r2SCAN run on (0001)-oriented SrMgPI surface (P3m1, no. 156) finished: surface energy = 0.36 J/m2
r2SCAN run on Ta-Pt compound TaPt₂ (Cmcm, no. 63), (110)-oriented surface finished: surface energy = 2.28 J/m2
r2SCAN run on HfW2O8 (C2/m) finished: net moment = 0.00 μB/atom
r2SCAN run on La-Ag-Al compound LaAgAl₃ (I4mm, no. 107), Hᵢ defect finished: binding energy of one added H atom = -0.20 eV, volume that one added H atom takes up = 1.8 Å³, change of the cell's net moment with one H atom added = 0.00 μB
r2SCAN run on Ni₃Se₈ (nickel selenide) (R3̄, no. 148) finished: volume = 19.4 Å³/atom
phonons alone in r²SCAN, at 300 K run on CsCl-type ruthenium monoaluminide finished: mean free path of electrons at 300 K in r2SCAN = 8.8 nm
r²SCAN+rVV10 run on Cs2CdZnBi2 (Ibam) finished: energy of formation = -0.40 eV/atom
r2SCAN run on Li4Ba3Cu2Ge2SiS12 (C2) finished: volume = 22.3 Å³/atom
HSE06+D3 run on RbNaLiCuTe₂ (P4̄m2, no. 115) finished: volume = 24.7 Å³/atom
r2SCAN run on Pd-Cd compound Pd₅Cd (C2/m, no. 12) finished: energy of formation = -0.20 eV/atom
r2SCAN run on lead monoxide (PbO) (P2₁3, no. 198) finished: volume = 19.7 Å³/atom; vs measured: PbO (P4/nmm): volume = 19.68 Å³/atom (77 K, diffraction)
r2SCAN run on PbCu₄Au₃O₁₂ (lead copper gold oxide) (P2, no. 3), (001)-oriented surface finished: surface energy = 0.86 J/m2